Simulation summary

At the r2SCAN level, InCuSb (indium copper antimonide) [No. 216] shows a volume of 22 Å³/atom.
According to r2SCAN, Al substituting for Hg in AgHg2InTe4 [I-42m] (1 in 8) (remark: doubtful) has a substitution energy of -0.3 eV.
According to HSE06, P substituting for Si (site 5 of 5) in Sn5Ge2Si5 [P3m1] (1 in 15) has a density of states within about 0.4 eV of the Fermi level of 0.096 states/eV per atom.
According to PBEsol, the Mg-Rh-Ag compound Mg<sub>3</sub>RhAg<sub>2</sub> [No. 164] has a lowest optical phonon at the zone centre (negative if imaginary) of 56.59 cm⁻¹.
According to r²SCAN+rVV10, neutral antisite Au on the Ni sublattice in Sc-Ni-Au compound ScNi<sub>2</sub>Au [No. 123] (supercell size: 32 atoms) has a density of states within about 0.4 eV of the Fermi level of 0.421 states/eV per atom.
According to PBEsol, CaZrO3 [I4/mcm] has a volume of 13 Å³/atom. In the lab, CaZrO3 (Pm-3m) shows a volume of 12.99 Å³/atom (diffraction).
According to r2SCAN, the (100) surface of Au-Al compound AuAl [No. 62] (12.4 Å thin film) has a surface energy of 1.2 J/m2.
According to rVV10, an isolated sheet of CoPtSe<sub>4</sub> (cobalt platinum selenide) [No. 10] (1-layer slab) has a work function of 5.6 eV.
At the r2SCAN level, EuIr2 [Fd-3m] shows a volume of 18 Å³/atom.
According to HSE06, a P-on-Se substitution (6-fold site) in a sheet of Bi<sub>2</sub>Se<sub>2</sub>Te (substitution level 1/14) has a theoretical widest gap near the Fermi level of 0.946 eV and a largest spin moment on one atom of 0.306 μB.
According to r²SCAN+SOC, a Sc-on-Zr substitution in Zr<sub>2</sub>RhPt<sub>3</sub>Si<sub>4</sub> (zirconium rhodium platinum silicide) [No. 115] (substitution level 1/8) has a density of states within about 0.4 eV of the Fermi level of 0.242 states/eV per atom.
According to HSE06, a Sb-on-Mo substitution in D019 MoIr<sub>3</sub> (substitution level 1/6) has a density of states within about 0.4 eV of the Fermi level of 0.449 states/eV per atom.